Calculated properties

Q: What does GGA-PBEsol give for CdBeSe2 [No. 115]?
A: The lowest optical phonon at the zone centre (negative if imaginary) is 75.05 cm⁻¹, the mean electronic relative permittivity is 7.010, the long-wavelength refractive index (mean over directions) is 2.648 and the birefringence (extraordinary less ordinary index) is 0.063.

Q: What does HSE12s give for Y6PO12 [No. 148]?
A: The calculated band gap is 0.00 eV.

Q: What does GGA-PBEsol give for KFrCl2 [No. 166]?
A: The bulk modulus is 16 GPa.

Q: What does BEEF-vdW give for ZnNiV3Ti [No. 139]?
A: The energy of formation is -0.05 eV per atom.

Task: estimate the GGA-PBEsol result for ordered Mg0.375Cd0.125Zn0.5Te [No. 156].
Answer: mean electron mass 0.10 electron masses

Task: estimate the GGA-PBEsol result for ordered Mg0.5Zn0.5Se [No. 160] (-2.4% biaxial strain in the (0001) plane).
Answer: energy relative to the unstrained cell 9.885 meV/atom and mean in-plane stress, positive in tension -2.600 GPa

Task: estimate the r²SCAN result for ordered In0.5Al0.5As0.5Sb0.5 [No. 25] (+2.4% uniaxial strain along [010]).
Answer: energy relative to the unstrained cell 4.061 meV/atom and uniaxial stress, positive in tension 1.873 GPa

Task: estimate the LDA result for TaZr2Se6 [P-3m1].
Answer: volume 22.6 Å³ per atom

Task: estimate the SevenNet-0 (machine-learned potential) result for PdNiRu2P2 [No. 115].
Answer: volume 14.1 Å³ per atom

Q: What does MACE-MPA-0 (machine-learned potential) give for InAgAuPd [No. 119] (remark: without LO-TO splitting)?
A: The top optical phonon is 142 cm⁻¹.

Task: estimate the PET-OMAD-S (machine-learned potential) result for stannite SnCdAg2Se4.
Answer: mean lattice thermal conductivity at 300 K 0.855 W/(m K), lattice thermal conductivity across the c axis at 300 K 0.846 W/(m K), lattice thermal conductivity along the c axis at 300 K 0.874 W/(m K) and mean lattice thermal conductivity at 300 K with a single isotope of each element 0.857 W/(m K)

Q: What does r2SCAN+SOC give for Mo3V3Sb2 [No. 155]?
A: The density of states within about 0.2 eV of the Fermi level is 0.622 states/eV per atom.

Task: estimate the r²SCAN result for CrTiNa2Se4 [No. 10].
Answer: energy of formation -1.24 eV per atom

Task: estimate the PET-OMat-S (machine-learned potential) result for Al4YZn [No. 164] (remark: without LO-TO splitting).
Answer: top optical phonon 408 cm⁻¹

Q: What does PET-MAD-S 1.6 (machine-learned potential) give for SrCaS2 [P4/mmm] (+3% biaxial strain in the (001) plane)?
A: The energy relative to the unstrained cell is 17.77 meV/atom and the mean in-plane stress, positive in tension is 3.457 GPa.

Q: What does MS0 give for BaPb3Te4 [Cmmm]?
A: The calculated band gap is 1.12 eV.

Q: What does HSE06 give for GaHg2AgTe4 [No. 121] (on the lattice of AgCd2GaTe4)?
A: The calculated smallest direct gap is 0.560 eV.

Task: estimate the mBJ result for ordered CdS0.25Te0.75 [No. 156].
Answer: calculated band gap 1.42 eV

Task: estimate the HSE06 result for ordered Mg0.5Zn0.5S0.25Se0.75 [No. 160] (on the lattice of Cd2Zn2SSe3).
Answer: calculated smallest direct gap 2.547 eV

Task: estimate the OFR2 result for TaNbSi [No. 139].
Answer: density of states within about 0.4 eV of the Fermi level 0.538 states/eV per atom

Task: estimate the GGA-PBEsol result for AgCdTa [No. 129] (remark: without LO-TO splitting).
Answer: top optical phonon 167 cm⁻¹

Q: What does rVV10 give for manganese diselenide (MnSe2) [No. 194] (remark: not the ground state; doubtful: it relaxed to a cell whose proportions differ from the given one's by over 8%)?
A: The calculated band gap is 0.00 eV.

Task: estimate the r²SCAN result for BaP2 [No. 141].
Answer: calculated band gap 0.00 eV

Task: estimate the PET-OMAD-S (machine-learned potential) result for Sn2Pb3MgSe6 [No. 156] (+5.4% shear strain between [11-20] and [1-100]).
Answer: energy relative to the unstrained cell 5.805 meV/atom and shear stress 1.284 GPa

Task: estimate the GGA-PBEsol result for ordered Ba0.8Ca0.2Te [No. 166].
Answer: energy of formation -1.75 eV per atom

Q: What does HISS give for Zn3CdMg2Se6 [No. 156]?
A: The calculated smallest direct gap is 2.727 eV.

Q: What does N12 give for ordered CdSe0.25Te0.75 [No. 25]?
A: The volume is 33.0 Å³ per atom.

Q: What does r2SCAN+D3(BJ) give for TiCsO6I [No. 149] (-2% biaxial strain in the (0001) plane)?
A: The static permittivity is 9.1.

In the lab, Cu2CdSnS4 (I-42m) shows a band gap of 1.45 eV.
Task: estimate the optB86b-vdW result for copper cadmium tin sulfide (Cu2CdSnS4) [No. 82].
Answer: calculated band gap 0.00 eV

Q: What does HSE06 give for Ga3RuLi2 [No. 166]?
A: The calculated band gap is 0.00 eV.

Task: estimate the r²SCAN result for AgTeO [No. 1] (-2% biaxial strain in the (001) plane).
Answer: static permittivity 15.6

Q: What does PET-OMAD-S (machine-learned potential) give for CuMgAs [No. 194]?
A: The lowest optical phonon at the zone centre (negative if imaginary) is -70.33 cm⁻¹.